Compound	Symmetry	Case	Functional	Remark	top zone-centre optical mode [cm^-1]	measured
ThAu2	P6/mmm, #191	at 4.5 GPa	PBEsol	without LO-TO splitting	154	-
PbZnTe2	R-3m, #166	-	LDA	without LO-TO splitting	130	-
HfZrTiS6	P3m1, #156	-	MACE-MPA-0 (machine-learned potential)	without LO-TO splitting	330	-
Al7As3PSb3	P1	-	PET-OMat-S+D3(BJ) (machine-learned potential)	without LO-TO splitting	408	-
PdAg3	I4/mmm	+3% uniaxial strain along [001]	PBE	without LO-TO splitting	167	-
RbAgI2	P-3m1	-	PBE+D3(BJ)	without LO-TO splitting	102	-
AlB2-type MgB2	-	+1.5% uniaxial strain along [1-100]	PBE	without LO-TO splitting	686	-
SiGe	R3m, #160	+1.6% biaxial strain in the (0001) plane	PBEsol	without LO-TO splitting	443	Si0.5Ge0.5 (diamond-type random alloy, Fd-3m): highest zone-centre phonon = 490 cm⁻¹ (film, 300 K, Raman scattering)
Al4PSb3	Pmm2, #25	+2% biaxial strain in the (001) plane	PBEsol	without LO-TO splitting	385	-
cubic perovskite YAlO3	-	at 2.5 GPa	SevenNet-l3i5 (machine-learned potential)	without LO-TO splitting	743	-
MgGeI4	-	freestanding sheet	PBEsol	without LO-TO splitting	248	-
CoCrO3	R32, #155	-	PET-OMat-S (machine-learned potential)	without LO-TO splitting	645	-
SrAl2SnO6	R32, #155	-	rigid-ion Morse (force field)	without LO-TO splitting	877	-
ScInN2	R-3m, #166	-1.6% biaxial strain in the (0001) plane	PBEsol	without LO-TO splitting	600	-
SrCd2F6	P-3m1, #164	-	SevenNet-l3i5 (machine-learned potential)	without LO-TO splitting	343	-
CdZnO2	P3m1	-2.4% biaxial strain in the (0001) plane	PBEsol	without LO-TO splitting	560	-
TaNbN2	P-6, #174	-	PET-OMAD-S (machine-learned potential)	without LO-TO splitting	687	-
alpha-GeTe	R3m, #160	+2.25% biaxial strain in the (0001) plane, other dimensions held	PET-OMAD-S (machine-learned potential)	without LO-TO splitting	112	unstrained GeTe (rhombohedral, R3m): highest zone-centre phonon = 140 cm⁻¹ (A1 mode, Raman)
CoZnO2	Cm	-	rigid-ion Morse (force field)	without LO-TO splitting	648	-
Ba2TiTe4	I4/mmm	-	MACE-MPA-0 (machine-learned potential)	without LO-TO splitting	165	-
PbSiP2	R3m	-	optB88-vdW	without LO-TO splitting	515	-
fluorite-type TiH2	-	-	PET-MAD-S 1.6 (machine-learned potential)	without LO-TO splitting	1326	-
HfZr3O8	P-4m2, #115	-	PBEsol	without LO-TO splitting	651	-
InGaAlSb3	Cm, #8	-	PBEsol	without LO-TO splitting	306	-